{"formula": "MgZn2O3", "sg": "C2221", "case": "(110) surface, 12.9 Å film", "xc": "SOGGA", "theoretical band-gap energy [eV]": 1.30, "lab value": "MgZn2O3 (alloy, P63mc): band gap 3.99 eV (film, optical transmission)"}
{"formula": "tetragonal W3Nb3Pt2", "sg": "P-4m2, #115", "xc": "PBEsol", "theoretical band-gap energy [eV]": 0.00}
{"formula": "tetragonal W3RuIr2(101) surface", "sg": "P4/mmm, #123", "case": "film 8.0 angstroms in thickness", "xc": "HSE12s", "theoretical band-gap energy [eV]": 0.00}
{"formula": "rhombohedral ordered Ba0.5Sr0.5Te", "sg": "R3m, #160", "xc": "PBEsol+D3(BJ)", "theoretical band-gap energy [eV]": 2.03}
{"formula": "tetragonal HfTaSe", "sg": "P4/nmm, #129", "case": "two-dimensional (2D) nanosheet, layer count 2", "xc": "r²SCAN+rVV10", "theoretical band-gap energy [eV]": 0.00}
{"formula": "tetragonal Sc2FeAg", "sg": "P4/mmm, #123", "xc": "HSE06", "theoretical band-gap energy [eV]": 0.00}
{"formula": "monoclinic ordered AgInS0.5Se1.5", "sg": "C2, #5", "xc": "r²SCAN", "theoretical band-gap energy [eV]": 0.53}
{"formula": "hexagonal NaBC(11-20) surface", "sg": "P6_3/mmc, #194", "case": "film 4.2 angstroms in thickness", "xc": "HSE06", "theoretical band-gap energy [eV]": 1.34}
{"formula": "In4N3As", "sg": "P3m1", "xc": "HSE06", "theoretical band-gap energy [eV]": 0.00}
{"formula": "RbCrSe2", "sg": "R-3m", "case": "(11-20) surface, 7.6 Å film", "xc": "r²SCAN", "theoretical band-gap energy [eV]": 0.46}
{"formula": "NbMoS2Se2", "sg": "Cm", "case": "sheet, 2 layers", "xc": "HSE06+D3(BJ)", "theoretical band-gap energy [eV]": 0.00}
{"formula": "Y6GaSn2", "sg": "P-62m", "case": "(10-10) surface, 7.1 Å film", "xc": "HSE06", "theoretical band-gap energy [eV]": 0.00}
{"formula": "trigonal Mg2HfPt3(10-10) surface", "sg": "P-3m1, #164", "case": "film 11.8 angstroms in thickness", "xc": "PBEsol", "theoretical band-gap energy [eV]": 0.00}
{"formula": "orthorhombic Sc2Mn3Zn4", "sg": "Fmmm, #69", "xc": "AM05", "theoretical band-gap energy [eV]": 0.00}
{"formula": "cubic ordered CaSi0.5Ge0.5O3", "sg": "Fm-3m, #225", "xc": "HSE06", "theoretical band-gap energy [eV]": 4.10}
{"formula": "monoclinic Zr2TiS4Se2", "sg": "Cm, #8", "case": "two-dimensional (2D) nanosheet, layer count 2", "xc": "HSE03", "theoretical band-gap energy [eV]": 0.96}
{"formula": "tetragonal Mg5LaY2(100) surface", "sg": "I4/mmm, #139", "case": "film 10.6 angstroms in thickness", "xc": "HISS", "theoretical band-gap energy [eV]": 0.00}
{"formula": "MgIr4", "case": "thin film exposing the (110) face, roughly 13 Å in thickness, a {210} face of the cubic parent, outermost iridium substituted with platinum", "xc": "HSE06", "theoretical band-gap energy [eV]": 0.00}
{"formula": "ScAuSn", "case": "thin film exposing the (10-10) face, ~8 Å thick, indexed on the ordered crystal's axes, outermost Au replaced by Cu", "xc": "HSE06", "theoretical band-gap energy [eV]": 0.00}
{"formula": "Ba", "case": "thin film exposing the (0001) face, about 14 Å thick, with strontium in place of the outermost barium", "xc": "LDA+U", "theoretical band-gap energy [eV]": 0.00}
{"formula": "Ag4Al3", "case": "thin film exposing the (100) face, roughly 11 Å in thickness, a {211} face of the cubic parent, outermost silver substituted with copper", "xc": "N12", "theoretical band-gap energy [eV]": 0.00}
{"formula": "tetragonal Ti3Ta2Ru4Co", "sg": "P4mm, #99", "xc": "HISS", "theoretical band-gap energy [eV]": 0.00}
{"formula": "tetragonal PdNiSn4(101) surface", "sg": "P4/mmm, #123", "case": "film 3.7 angstroms in thickness", "xc": "r²SCAN", "theoretical band-gap energy [eV]": 0.00}
{"formula": "tetragonal ordered Cd0.6Hg0.4S0.8Se0.2(100) surface", "sg": "I-4m2, #119", "case": "film 8.3 angstroms in thickness", "xc": "HISS", "theoretical band-gap energy [eV]": 2.12}